First-principles data

Cd₃STe₂ (space group P3m1) by r2SCAN+rVV10 → average linear thermal expansion coefficient at 100 K 1.1 ppm/°C, average linear thermal expansion coefficient at 200 K 3.5 ppm/°C, average linear thermal expansion coefficient at 300 K 4.1 ppm/°C, average linear thermal expansion coefficient at 400 K 4.3 ppm/°C, average linear thermal expansion coefficient at 500 K 4.4 ppm/°C, average linear thermal expansion coefficient at 700 K 4.5 ppm/°C
SSeW (space group P6̄m2) by r2SCAN+rVV10 → average linear thermal expansion coefficient at 1000 K 7.8 ppm/°C, average linear thermal expansion coefficient at 1300 K 7.8 ppm/°C
O₉SrV₄ (space group P4/n) by r2SCAN+U → average linear thermal expansion coefficient at 100 K 6.7 ppm/°C, average linear thermal expansion coefficient at 200 K 11.1 ppm/°C, average linear thermal expansion coefficient at 300 K 12.8 ppm/°C, average linear thermal expansion coefficient at 400 K 13.5 ppm/°C, average linear thermal expansion coefficient at 500 K 13.9 ppm/°C
rock-salt NV by r2SCAN → average linear thermal expansion coefficient at 100 K 1.2 ppm/°C, average linear thermal expansion coefficient at 200 K 3.4 ppm/°C, average linear thermal expansion coefficient at 300 K 4.8 ppm/°C, average linear thermal expansion coefficient at 400 K 5.6 ppm/°C, average linear thermal expansion coefficient at 500 K 6.1 ppm/°C, average linear thermal expansion coefficient at 700 K 6.6 ppm/°C [experiment: linear thermal expansion coefficient = 9.2 10⁻⁶/K (293 to 1373 K)]
Al2SbAs (space group P-4m2) by r2SCAN+rVV10 → average linear thermal expansion coefficient at 100 K 0.9 ppm/°C, average linear thermal expansion coefficient at 200 K 3.5 ppm/°C, average linear thermal expansion coefficient at 300 K 4.5 ppm/°C, average linear thermal expansion coefficient at 400 K 5.0 ppm/°C, average linear thermal expansion coefficient at 500 K 5.2 ppm/°C, average linear thermal expansion coefficient at 700 K 5.4 ppm/°C
Ba₂Nb₅O₉ (space group P4/mmm) by r2SCAN → average linear thermal expansion coefficient at 1000 K 8.6 ppm/°C, average linear thermal expansion coefficient at 1300 K 8.7 ppm/°C
LaSnZn (space group P6₃/mmc) by r2SCAN → average linear thermal expansion coefficient at 100 K 9.9 ppm/°C, average linear thermal expansion coefficient at 200 K 11.8 ppm/°C, average linear thermal expansion coefficient at 300 K 12.2 ppm/°C, average linear thermal expansion coefficient at 400 K 12.4 ppm/°C, average linear thermal expansion coefficient at 500 K 12.5 ppm/°C, average linear thermal expansion coefficient at 700 K 12.6 ppm/°C
Cr3Ga (space group Pm-3n) by r2SCAN → average linear thermal expansion coefficient at 100 K 8.8 ppm/°C, average linear thermal expansion coefficient at 200 K 13.2 ppm/°C, average linear thermal expansion coefficient at 300 K 14.3 ppm/°C, average linear thermal expansion coefficient at 400 K 14.8 ppm/°C, average linear thermal expansion coefficient at 500 K 15.0 ppm/°C, average linear thermal expansion coefficient at 700 K 15.1 ppm/°C
clinopyroxene GeMgO₃ by r2SCAN → average linear thermal expansion coefficient at 100 K 2.6 ppm/°C, average linear thermal expansion coefficient at 200 K 6.1 ppm/°C, average linear thermal expansion coefficient at 300 K 8.0 ppm/°C, average linear thermal expansion coefficient at 400 K 9.0 ppm/°C, average linear thermal expansion coefficient at 500 K 9.5 ppm/°C, average linear thermal expansion coefficient at 700 K 10.1 ppm/°C [experiment: GeMgO3 (R-3): linear thermal expansion coefficient = 7.77 10⁻⁶/K (333 K, X-ray powder diffraction)]
chalcopyrite AlCuS₂ by r2SCAN → average linear thermal expansion coefficient at 1000 K 9.7 ppm/°C, average linear thermal expansion coefficient at 1300 K 9.8 ppm/°C
ZnTe (space group F-43m) by r2SCAN+rVV10 → average linear thermal expansion coefficient at 100 K 5.0 ppm/°C, average linear thermal expansion coefficient at 200 K 7.6 ppm/°C, average linear thermal expansion coefficient at 300 K 8.2 ppm/°C, average linear thermal expansion coefficient at 400 K 8.4 ppm/°C, average linear thermal expansion coefficient at 500 K 8.5 ppm/°C, average linear thermal expansion coefficient at 700 K 8.6 ppm/°C [experiment: linear thermal expansion coefficient = 8.2 10⁻⁶/K (300 K)]
ε-NTi₂ (space group P4₂/mnm) by r2SCAN → average linear thermal expansion coefficient at 1000 K 7.7 ppm/°C, average linear thermal expansion coefficient at 1300 K 7.9 ppm/°C
Y2(CO3)3 (space group I213) by r2SCAN → average linear thermal expansion coefficient at 100 K 0.9 ppm/°C, average linear thermal expansion coefficient at 200 K 3.6 ppm/°C, average linear thermal expansion coefficient at 300 K 4.6 ppm/°C, average linear thermal expansion coefficient at 400 K 5.1 ppm/°C, average linear thermal expansion coefficient at 500 K 5.5 ppm/°C, average linear thermal expansion coefficient at 700 K 5.9 ppm/°C
Ta3N5 (space group Cmcm) by r2SCAN → average linear thermal expansion coefficient at 1000 K 5.5 ppm/°C, average linear thermal expansion coefficient at 1300 K 5.6 ppm/°C
Be₂CuGaSe₄ (space group I4̄2m) by r2SCAN → average linear thermal expansion coefficient at 1000 K 10.3 ppm/°C, average linear thermal expansion coefficient at 1300 K 10.3 ppm/°C
ordered Mg₀.₅Hg₀.₅S (space group P3m1) by r2SCAN → average linear thermal expansion coefficient at 100 K -0.4 ppm/°C, average linear thermal expansion coefficient at 200 K 3.2 ppm/°C, average linear thermal expansion coefficient at 300 K 4.4 ppm/°C, average linear thermal expansion coefficient at 400 K 5.0 ppm/°C, average linear thermal expansion coefficient at 500 K 5.2 ppm/°C, average linear thermal expansion coefficient at 700 K 5.4 ppm/°C
anticotunnite Mg₂Si by r2SCAN → average linear thermal expansion coefficient at 100 K 11.0 ppm/°C, average linear thermal expansion coefficient at 200 K 16.8 ppm/°C, average linear thermal expansion coefficient at 300 K 18.5 ppm/°C, average linear thermal expansion coefficient at 400 K 19.2 ppm/°C, average linear thermal expansion coefficient at 500 K 19.5 ppm/°C, average linear thermal expansion coefficient at 700 K 19.8 ppm/°C [experiment: Mg2Si (CaF2 type, Fm-3m): linear thermal expansion coefficient = 14.8 10⁻⁶/K]
Ir₃O₈Ru (space group Immm) by r2SCAN → average linear thermal expansion coefficient at 100 K 0.9 ppm/°C, average linear thermal expansion coefficient at 200 K 2.4 ppm/°C, average linear thermal expansion coefficient at 300 K 3.6 ppm/°C, average linear thermal expansion coefficient at 400 K 4.4 ppm/°C, average linear thermal expansion coefficient at 500 K 4.9 ppm/°C, average linear thermal expansion coefficient at 700 K 5.4 ppm/°C
Ir₂P₂Sr (space group P3₂21) by r2SCAN → average linear thermal expansion coefficient at 100 K 4.0 ppm/°C, average linear thermal expansion coefficient at 200 K 6.1 ppm/°C, average linear thermal expansion coefficient at 300 K 6.9 ppm/°C, average linear thermal expansion coefficient at 400 K 7.3 ppm/°C, average linear thermal expansion coefficient at 500 K 7.5 ppm/°C, average linear thermal expansion coefficient at 700 K 7.6 ppm/°C
Fe₂MnSi (space group Fm3̄m) by r2SCAN → average linear thermal expansion coefficient at 100 K 3.9 ppm/°C, average linear thermal expansion coefficient at 200 K 8.0 ppm/°C, average linear thermal expansion coefficient at 300 K 9.5 ppm/°C, average linear thermal expansion coefficient at 400 K 10.2 ppm/°C, average linear thermal expansion coefficient at 500 K 10.5 ppm/°C, average linear thermal expansion coefficient at 700 K 10.9 ppm/°C
ordered Cd₀.₂₅Zn₀.₇₅Se (space group P4̄3m) by r2SCAN → average linear thermal expansion coefficient at 100 K 3.9 ppm/°C, average linear thermal expansion coefficient at 200 K 6.8 ppm/°C, average linear thermal expansion coefficient at 300 K 7.5 ppm/°C, average linear thermal expansion coefficient at 400 K 7.8 ppm/°C, average linear thermal expansion coefficient at 500 K 7.9 ppm/°C, average linear thermal expansion coefficient at 700 K 8.1 ppm/°C
Cu₇Mn (space group Fm3̄m) by r2SCAN → average linear thermal expansion coefficient at 100 K 10.2 ppm/°C, average linear thermal expansion coefficient at 200 K 14.4 ppm/°C, average linear thermal expansion coefficient at 300 K 15.5 ppm/°C, average linear thermal expansion coefficient at 400 K 15.9 ppm/°C, average linear thermal expansion coefficient at 500 K 16.1 ppm/°C, average linear thermal expansion coefficient at 700 K 16.3 ppm/°C
B₄Fe (space group Pnnm) by r2SCAN → average linear thermal expansion coefficient at 100 K 1.2 ppm/°C, average linear thermal expansion coefficient at 200 K 4.0 ppm/°C, average linear thermal expansion coefficient at 300 K 6.1 ppm/°C, average linear thermal expansion coefficient at 400 K 7.5 ppm/°C, average linear thermal expansion coefficient at 500 K 8.3 ppm/°C, average linear thermal expansion coefficient at 700 K 9.1 ppm/°C
Ba₃Lu₄O₉ (space group R3) by r2SCAN → average linear thermal expansion coefficient at 1000 K 10.4 ppm/°C, average linear thermal expansion coefficient at 1300 K 10.5 ppm/°C